Calculated properties

According to PBE, CsSbSe2 (space group P21/c) has an atomic volume of 38.2 Å³/atom. In experiments on CsSbSe2 (P21/c), the volume is 35.65 Å³/atom (diffraction).

At the vdW-DF3-opt2 level, Cs2AgBiCl6 double perovskite (space group Fm-3m) shows an atomic volume of 30.9 Å³/atom. In experiments on it, the volume is 31.43 Å³/atom (293 K, diffraction).

At the r2SCANh level, tetragonal tellurium tetraiodide (TeI$_{4}$) (space group No. 141) shows a cell length a of 17.494 Å and a c-axis length of 12.013 Å. Experiment gives it a = 16.12, c = 11.2 Å (tetragonal, X-ray diffraction).

At the revTPSS level, Cr5B3 (space group I4/mcm) shows an atomic volume of 9.0 Å³/atom. In experiments on it, the volume is 9.91 Å³/atom (diffraction).

According to LAK, LBO (LiB3O5) (space group Pna21) has a theoretical band gap E$_{g}$ of 7.11 eV. Measurements on it find a band gap of 7.78 eV (298 K, direct).

According to HSE06+D3, tetragonal Mg3 N4 Si1 Sr1 (space group No. 88) has a theoretical minimum direct energy gap of 4.43 eV.

At the HSEsol level, Ir2S3 (space group Pbcn) shows an atomic volume of 15.2 Å³/atom.

According to r²SCAN, monoclinic B1 Li1 O3 Sr1 (space group No. 14) has a cell length a of 6.496 Å, a unit-cell parameter b of 6.692 Å, a c-axis length of 7.706 Å and a lattice angle β of 122.88 degrees. Experiment gives B1 Li1 O3 Sr1 (P21/c) a = 6.476, b = 6.684 Å (diffraction, on the paper's own axes).

At the DD-RSH-CAM with spin-orbit coupling level, tetragonal Ba2 S4 Zr1 (space group No. 139) (geometry: r2SCAN-rVV10) shows a theoretical band gap E$_{g}$ of 1.72 eV.

At the PBE level, orthorhombic magnesium ferrite (MgFe$_{2}$O$_{4}$) (space group No. 74) shows a formation enthalpy of -1.70 eV/atom. In the lab, MgFe2O4 (magnesioferrite, inverse spinel, Fd-3m) shows a formation enthalpy of -1427 kJ/mol (298 K).

At the SCAN level, LiInS2 (space group Pna21) shows a formation enthalpy of -1.13 eV/atom.

According to PBEsol, orthorhombic Cu2 Mg1 S4 Si1 (space group No. 31) has a formation enthalpy of -0.74 eV/atom.